DFT results

Q: What does r2SCAN meta-GGA give for B11 TiAg?
A: The B$_0$ is 115 GPa.

Task: estimate the r2SCAN meta-GGA result for Ce2Ru3Ir3B4 (P2/m).
Answer: B$_0$ 246 GPa

Task: estimate the r²SCAN+rVV10 result for the (115) facet of AgIn$_2$I$_3$ (Pnma, no. 62) (remark: perhaps lowered by a distortion).
Answer: surface energy σ 0.24 J/m2

Q: What does r2SCAN meta-GGA give for antiperovskite Ti$_3$AlC?
A: The average volume per atom is 14.5 Å³/atom.

Task: estimate the r2SCAN meta-GGA result for Mn$_3$GaC (Pm-3m, no. 221).
Answer: maximum local moment m$_{max}$ 3.07 Bohr magnetons, magnetization 0.00 T, abs(P(E$_F$)) 0.00 % and ferromagnetic stabilization energy relative to the lowest competing magnetic order -16 meV per magnetic atom
In experiments on it, the ordered moment is 1.8 μB (cubic, for Mn, 4.2 K) and the saturation moment per atom is 0.852 μB (cubic perovskite, ferromagnetic cubic phase).

Q: What does r2SCAN meta-GGA give for V2OsC (P63/mmc)?
A: The average volume per atom is 11.4 Å³/atom.

Q: What does r2SCAN meta-GGA give for the (100) facet of Ti$_7$NbN$_8$ (Fm-3m, no. 225) (remark: on the Ti3NbN4 side of (100), N next to Nb, H to N and Nb)?
A: The dissociation barrier of adsorbed NH$_3$ (r2SCAN) is 1.01 eV, the dissociative adsorption barrier of gas-phase NH$_3$ (r2SCAN) is 0.11 eV and the TS energy for NH$_3$ bond scission calculated with the r2SCAN meta-GGA is 0.113 eV.

Task: estimate the r²SCAN+rVV10 result for C$_2$O$_3$F$_2$ (P2$_1$2$_1$2$_1$, no. 19).
Answer: average volume per atom 12.2 Å³/atom
As measured, C2O3F2 (P212121) has a volume of 13.26 Å³/atom (diffraction).

Q: What does r2SCAN meta-GGA give for Mn6Ga2N (Fm-3m)?
A: The B$_0$ is 77 GPa.

Task: estimate the r²SCAN+U result for Ca16V15MoO48 (P-1).
Answer: B$_0$ 185 GPa

Q: What does HSE06 hybrid DFT give for HgZn3O4 (Pmn21)?
A: The calculated electronic band gap is 1.23 eV.

Q: What does the study of a defect (r²SCAN, against HSE06's band edges) give for interstitial Au in Al2Si2O7 (C2/c)?
A: The defect formation energy at mid-gap under the most favorable growth conditions is 4.33 eV and the interstitial incorporation energy of gold from its elemental phase, with the Fermi level at the centre of the band gap is 4.33 eV.

Q: What does r2SCAN meta-GGA give for PtBiSb (P2$_1$3, no. 198)?
A: The formation enthalpy is -0.39 eV/atom.

Q: What does r2SCAN meta-GGA give for boron in an interstitial position (B$_\text{i}$) in Ta$_5$Rh (C2/m, no. 12)?
A: The interstitial boron binding energy is -0.08 eV, the volume occupied by a single inserted B atom is 10.0 Å3 and the ΔM$_{tot}$ of the cell on adding one B atom is 0.00 Bohr magnetons.

Task: estimate the r²SCAN+U result for a neutral O vacancy in SrLaMnSbO6 (P21) (O-rich).
Answer: energy of formation 4.23 eV

Q: What does r²SCAN+rVV10 give for Ga$_{11}$CrSe$_{30}$ (P1, no. 1) (remark: the magnetic order is undecided)?
A: The net magnetization is 0.07 μ_B/atom.

Q: What does r2SCAN meta-GGA give for the (100) facet of Sr$_2$Zn$_2$In (C2/c, no. 15)?
A: The vacuum work function is 2.30 eV.

Task: estimate the r2SCAN meta-GGA result for AgCuZnSnSe$_4$ (I-4, no. 82).
Answer: ρ$_{calc}$ 5.65 g/cc, energy above the lowest-energy combination of other phases 13 meV/atom and crystal binding energy relative to isolated atoms 3.14 eV/atom

Task: estimate the r2SCAN meta-GGA result for the (10-2) facet of Sr$_3$WO$_6$ (P2$_1$/c, no. 14).
Answer: surface energy σ 1.03 J/m2

Q: What does r²SCAN+rVV10 give for the (112) facet of ScAuAl$_2$ (Cmcm, no. 63)?
A: The vacuum work function is 4.34 eV.

Task: estimate the r2SCAN meta-GGA result for interstitial Cl in Co9Ge4B2 (I-42m) (remark: with the framework broken).
Answer: interstitial chlorine binding energy -3.31 eV

Q: What does r2SCAN meta-GGA give for the (100) facet of SrPd$_6$HgBi$_4$ (P-1, no. 2)?
A: The surface energy σ is 0.62 J/m2.

Task: estimate the RPBE result for the (11-20) facet of BaPt$_2$Al (P6$_3$/mmc, no. 194).
Answer: ΔE_CO* (RPBE) -1.42 eV

Q: What does r2SCAN meta-GGA give for helium in an interstitial position (He$_\text{i}$) in Sc$_5$Si$_3$ (P6$_3$/mcm, no. 193)?
A: The interstitial helium binding energy is -1.45 eV, the volume occupied by a single inserted He atom is 5.3 Å3 and the ΔM$_{tot}$ of the cell on adding one He atom is 0.00 Bohr magnetons.